In experiments on TaSe2 (P63/mmc), the volume is 21.58 Å³/atom (diffraction). 2H-TaSe₂ (No. 194) was studied in rev-vdW-DF2, where its mean atomic volume equals 22.2 Å³/atom.

SrPtZn (No. 62) was studied in r²SCAN, where its mean atomic volume equals 21.8 Å³/atom.

Experiment gives NbO2 (I41/a) a volume of 11.59 Å³/atom (diffraction). NbO₂ (No. 14) was studied in r²SCAN+rVV10, where its mean atomic volume equals 11.6 Å³/atom.

Within r²SCAN, MgGe2O5 (Pbam) is found to have a mean atomic volume of 10.1 Å³/atom.

Li₂MgCdP₂ (No. 115) was studied in HSE, where its mean atomic volume equals 18.3 Å³/atom.

Cu₃GaS₄ (No. 121) was studied in r²SCAN, where its mean atomic volume equals 17.9 Å³/atom.

Ir₇Zn₅B₃ (No. 51) was studied in r²SCAN, where its mean atomic volume equals 12.4 Å³/atom.

Experiment gives SrO2 (I4/mmm) a volume of 13.76 Å³/atom (diffraction). Within r²SCAN+rVV10, SrO₂ (No. 139) (treated as non-magnetic) is found to have a mean atomic volume of 13.7 Å³/atom.

ZnAlON (Pmc21) was studied in HSE, where its mean atomic volume equals 11.1 Å³/atom.

TbFe₂Al (No. 164) was studied in r²SCAN, where its mean atomic volume equals 16.9 Å³/atom.

Nb₂Se₂S (No. 11) was studied in r²SCAN, where its mean atomic volume equals 19.9 Å³/atom.

ZrNbTc (No. 129) was studied in r²SCAN, where its mean atomic volume equals 18.0 Å³/atom.

Ag₂CdSiSe₃S (No. 31) was studied in r²SCAN, where its mean atomic volume equals 24.8 Å³/atom.

Measurements on MnS (Fm-3m) find a volume of 17.82 Å³/atom (diffraction). alpha-MnS (Fm-3m) was studied in r²SCAN, where its mean atomic volume equals 17.2 Å³/atom.

Within PBE0, Hf₇SiO₁₆ (No. 1) is found to have a mean atomic volume of 11.2 Å³/atom.

In the lab, Rb2TeO3 (C2/m) shows a volume of 22.73 Å³/atom (diffraction). Within r²SCAN+rVV10, Rb₂TeO₃ (No. 12) is found to have a mean atomic volume of 22.6 Å³/atom.

Cd₃TeS₂ (No. 9) was studied in r²SCAN, where its mean atomic volume equals 28.3 Å³/atom.

Ba₃Fe₂O₆ (No. 14) was studied in r²SCAN+U, where its mean atomic volume equals 20.1 Å³/atom.

Within HSE06+D3, SrSn₂O₃ (No. 62) is found to have a mean atomic volume of 18.7 Å³/atom.

BiIn3S6 (P21/m) was studied in HSE, where its mean atomic volume equals 27.7 Å³/atom.

WRu₃ (No. 194) was studied in vdW-DF-cx, where its mean atomic volume equals 13.9 Å³/atom.

Within r²SCAN+U, Li₄Ni₃Ti₅O₁₆ (No. 4) is found to have a mean atomic volume of 10.2 Å³/atom.

Within r²SCAN, Cd₂ZnSe₃ (No. 44) is found to have a mean atomic volume of 26.7 Å³/atom.

Within r²SCAN, inverse Heusler Fe₂CoSi is found to have a mean atomic volume of 10.8 Å³/atom.

KSmB12 (Fm-3m) was studied in GGA-PBEsol, where its mean atomic volume equals 10.2 Å³/atom.

Within r²SCAN, NaSc₃Se₄ (No. 194) is found to have a mean atomic volume of 21.8 Å³/atom.

Ba₄BiAsO (No. 107) was studied in r²SCAN, where its mean atomic volume equals 35.8 Å³/atom.

Measurements on Nb4N5 (I4/m) find a volume of 11.28 Å³/atom (diffraction). Within r²SCAN+rVV10, Nb₄N₅ (No. 87) is found to have a mean atomic volume of 11.2 Å³/atom.

Within r²SCAN+U, MgNi4O8 (R-3m) is found to have a mean atomic volume of 10.4 Å³/atom.

Sn₂Te₅ (No. 12) was studied in HSEsol, where its mean atomic volume equals 34.0 Å³/atom.

IrSb₆O₁₂ (No. 148) was studied in r²SCAN, where its mean atomic volume equals 15.9 Å³/atom.

Within r²SCAN+D4, HfS₂I₂ (No. 12) is found to have a mean atomic volume of 31.8 Å³/atom.